tetragonal InPS4 [I-4] / PBE0 / lattice constant a: 5.770 Å / lattice constant c: 9.116 Å [experiment: a = 5.6, c = 9.02 Å (structure determination)]